Calculated properties

Q: What does vdW-DF-C09 give for Ir3Pt5 (space group P4/mmm)?
A: The volume is 14.8 Å³/atom.

Task: estimate the GGA-PBEsol result for tetragonal MoPdNi2Ge2 (space group P4mm, tetragonal) (+5.4% shear strain between [110] and [001]).
Answer: calculated band gap 0.00 eV

Q: What does GGA-PBEsol give for hexagonal LiO (space group P63/mmc) (+0.75% uniaxial strain along [1-100])?
A: The volume is 8.0 Å³/atom.
Experimentally, unstrained LiO (P63/mmc) has a volume of 8.47 Å³/atom (diffraction).

Q: What does EV93 give for tetragonal GdNi2P2 (space group I4/mmm, tetragonal) (-0.8% uniaxial strain along [100])?
A: The magnetic moment is 1.39 μB/atom.

Q: What does MEAM (force field) give for monoclinic Mn6Fe3Co2Ni (space group Cm, monoclinic) (Cm order with 33% unlike pairs)?
A: The energy relative to the Cm order with 67% unlike pairs is 0.207 meV/atom.

Task: estimate the PBEsol+SOC result for Cr2Co (space group Fd-3m) (on the lattice of Cr2Ru).
Answer: density of states within about 0.2 eV of the Fermi level 1.097 states/eV per atom, largest spin moment on one atom 0.776 μB and largest orbital moment on one atom, in size 0.028 μB

Q: What does HSE give for orthorhombic Sc2ZrNiCu2Al3 (space group Amm2, orthorhombic) (+2.25% biaxial strain in the (100) plane) (remark: doubtful)?
A: The energy relative to the unstrained cell is 6.032 meV/atom.

Task: estimate the r²SCAN result for monoclinic BeSnPAs (space group Cc, monoclinic).
Answer: bulk modulus 73 GPa

Q: What does r²SCAN give for cubic lithium sulphide?
A: The volume is 15.6 Å³/atom.
In the lab, it shows a volume of 15.62 Å³/atom (diffraction).

Q: What does r²SCAN give for orthorhombic Cs3Na6SbAs2O12 (space group I222, orthorhombic) (+1.5% shear strain between [010] and [001]) (remark: doubtful)?
A: The hole mass (harmonic mean over directions) is 2.287 m_e.

Q: What does mBEEF give for Y4Zn3Ga (space group R-3m) (+3.6% uniaxial strain along [1-100])?
A: The density of states within about 0.2 eV of the Fermi level is 0.801 states/eV per atom.

Q: What does r²SCAN give for pyrochlore Y2V2O7 (at 1.5 GPa)?
A: The lattice constant a is 9.978 Å, the density is 5.238 g/cm³, the mean distance to the nearest neighbour is 1.989 Å, the shortest distance from Y to its first shell of neighbours is 2.160 Å, the longest distance from Y to its first shell of neighbours is 2.160 Å and the change in volume is -0.699 %.
Measurements on Y2V2O7 (Fd-3m) at ambient pressure find a = 10.014 Å (X-ray diffraction).

Task: estimate the BLYP result for trigonal GaSiO3 (space group P-31m, trigonal) (+2.25% shear strain between [1-100] and [0001]).
Answer: electron effective mass 0.35 m_e

Task: estimate the r²SCAN result for cubic TiTaFeCo (space group F-43m, cubic).
Answer: elastic Debye temperature 399.6 K

Task: estimate the DD-RSH-CAM result for alpha-oxygen (started as C2/m).
Answer: calculated band gap 11.25 eV

Q: What does MACE-MPA-0 (machine-learned potential) give for Cr7Pt (space group I4/mmm)?
A: The shear modulus (Hill average) is 85.11 GPa, the Young's modulus (Hill average) is 220.3 GPa, the elastic constant C11 is 283.9 GPa, the elastic constant C12 is 119.7 GPa, the elastic constant C13 is 134.5 GPa and the elastic constant C33 is 261.6 GPa.

Q: What does r²SCAN give for hexagonal RbKNaSb (space group P63mc, hexagonal)?
A: The hole mass (harmonic mean over directions) is 0.774 m_e, the shear modulus (Hill average) is 9.22 GPa, the Young's modulus (Hill average) is 22.82 GPa, the energy relative to the P-3m1 structure is 4.49 meV/atom and the Poisson's ratio (Hill average) is 0.238.

Task: estimate the HSE result for trigonal Li2ThAs2 (space group P-3m1, trigonal).
Answer: elastic constant C33 94.31 GPa, elastic constant C44 33.89 GPa, Poisson's ratio (Hill average) 0.220, longitudinal speed of sound in a polycrystal 4.268 km/s, transverse speed of sound in a polycrystal 2.556 km/s and elastic Debye temperature 299.9 K

Task: estimate the PET-MAD-S 1.6 (machine-learned potential) result for trigonal ordered Ga2.5Al0.5NAs2 (space group P3m1, trigonal).
Answer: bulk modulus 85 GPa

Task: estimate the SCAN result for monoclinic CdPb2SnTe3S (space group Pm, monoclinic) (remark: doubtful: it includes the strain energy of another functional's geometry).
Answer: formation energy -0.36 eV/atom

Task: estimate the HLE17 result for Na2AuGaF6 (space group C2/m).
Answer: calculated band gap 3.67 eV

Q: What does r²SCAN give for Fe5Si7 (space group I4mm) (-3% biaxial strain in the (001) plane, other dimensions held)?
A: The density of states within about 0.4 eV of the Fermi level is 0.502 states/eV per atom, the spin polarisation near the Fermi level is -55.87 % and the largest spin moment on one atom is 1.325 μB.

Q: What does PET-OMAD-S (machine-learned potential) give for B2SbAs (space group Cm) (+1% uniaxial strain along [100])?
A: The volume is 15.7 Å³/atom.

Task: estimate the r²SCAN result for Co2FeSi (space group Fm-3m) (+3.6% shear strain between [001] and [110]).
Answer: density of states within about 0.2 eV of the Fermi level 0.150 states/eV per atom, mean Fermi velocity 10.17 10⁵ m/s, spin polarisation near the Fermi level 79.77 % and largest spin moment on one atom 3.179 μB
Experiment gives unstrained Co2FeSi (L2_1 full Heusler, Fm-3m) an ordered moment of 2.6 μB (for Fe, 300 K, XMCD at L2).

Q: What does HSE give for orthorhombic ordered MnS0.25Se0.75 (space group Amm2, orthorhombic) (remark: not the ground state)?
A: The calculated band gap is 1.68 eV.

Task: estimate the HISS result for tetragonal Zr2CoPtCu2In2 (space group P-4m2, tetragonal) (on the lattice of Zr2CoPtCu2Al2).
Answer: density of states within about 0.2 eV of the Fermi level 0.353 states/eV per atom

Task: estimate the GGA-PBEsol result for tetragonal CoCu5Ni2 (space group I4/mmm, tetragonal) (remark: without LO-TO splitting).
Answer: highest zone-center phonon 286 cm-1

Task: estimate the GGA-PBEsol result for Cu2NiSn (space group R3m) (at 2.5 GPa).
Answer: volume 13.1 Å³/atom
Measurements on Cu2NiSn (Fm-3m) at ambient pressure find a volume of 13.26 Å³/atom (diffraction).

Task: estimate the HSE result for trigonal Ti2Ni4ZnAl (space group P-3m1, trigonal) (on the lattice of Hf2Ni4ZnAl).
Answer: calculated band gap 0.00 eV

Q: What does r²SCAN give for tetragonal Mg5CrNi2O8 (space group P4/mmm, tetragonal)?
A: The magnetic moment is 0.45 μB/atom.

Q: What does HSE give for tetragonal HfAuAg (space group I4mm, tetragonal)?
A: The volume is 18.4 Å³/atom.

Q: What does rSCAN give for tetragonal NbPdAg (space group I4mm, tetragonal) (on the lattice of ZrPdAg) (remark: doubtful: the average over energy may be far from the value at the Fermi level itself, and can even change the other way)?
A: The density of states within about 0.2 eV of the Fermi level is 0.641 states/eV per atom.